* monoclinic ordered GeSe$_{0.5}$S$_{0.5}$ (P2$_1$/m): HSE06 hybrid DFT theoretical least direct gap 1.64 eV, theoretical band gap with spin-orbit coupling 1.54 eV [experiment: GeSe0.5S0.5 (alloy, Pnma): smallest direct gap = 1.38 eV (polarised absorption and photoreflectance), band gap = 1.38 eV (polarised absorption and photoreflectance)]
* AgAlO2 (Pna21): HSE06 hybrid DFT theoretical least direct gap 2.66 eV
* cubic Co$_3$S$_4$ (Fd$\bar{3}$m): BEEF-vdW theoretical least direct gap 0.16 eV
* ZrGeTe4 (Cmc21): HSE06 hybrid DFT theoretical least direct gap 0.86 eV